We ran DFT-LDA on Co₄Zn₃Sn in I4/mmm, #139 and found that its lowest ω_opt(Γ) (< 0 if imaginary) is 125.5 1/cm. We ran GGA-PBEsol on Cs₂ScAgCl₆ in Fm3̄m, #225 (remark: doubtful) and found that its me* is 6.58 m0. We ran vdW-DF-cx on V₂Si in I4/mcm, #140 and found that its density of states N(E) averaged over approximately EF ± 0.2 eV is 1.103 states/eV per atom. We ran DFT-LDA on FeSe in P63/mmc and found that its magnetic moment per atom is 0.90 μB/atom. We ran GGA-PBEsol on Ta9Ir in C2/m and found that its atomic volume is 17.2 Å³/atom. When KSeO₄ in P1̄, #2 (+2.25% [100] uniaxial strain) is calculated with HSE, the largest O–ligand distance in the first coordination shell is 1.615 Å and the average Poisson strain is -0.707 %. We ran HSE06+D3 on C₁₀H₈N₆ in P2₁, #4 (under 1 GPa) and found that its lattice parameter along the a axis is 5.427 Å, its length of lattice vector b is 8.641 Å, its c-axis length is 10.03 Å, its crystallographic density Dx is 1.502 g/cm³, its average nearest-neighbour interatomic distance is 1.161 Å and its shortest H–X distance (X in the first shell) is 1.074 Å. Experimentally, C10H8N6 (P21) has a = 5.541, b = 8.931, c = 10.292 Å (single crystal, 172 K, single-crystal X-ray diffraction, on the paper's own axes). When PbGe6Se3Te4 in R3m is calculated with TM, the calculated direct gap Eg,dir is 0.600 eV. When cubic perovskite BaMoO₃ in Pm3̄m, #221 is calculated with r²SCAN+rVV10, the density of states N(E) averaged over approximately EF ± 0.2 eV is 0.377 states/eV per atom. When NaYSSe in R3m, #160 (under +4.5% shear between [0001] and [11̄00]) is calculated with HSE, the average nearest-neighbour interatomic distance is 2.789 Å, the shortest S–X distance (X in the first shell) is 2.736 Å and the largest S–ligand distance in the first coordination shell is 3.024 Å. When Ni₅AlSe₂ in I4/mmm, #139 (+2.25% biaxial strain in (001), no Poisson relaxation) is calculated with TASK, the density of states N(E) averaged over approximately EF ± 0.2 eV is 0.557 states/eV per atom. When BaCo₂Si in P6₃/mmc, #194 is calculated with HISS, the calculated electronic band gap is 0.00 eV.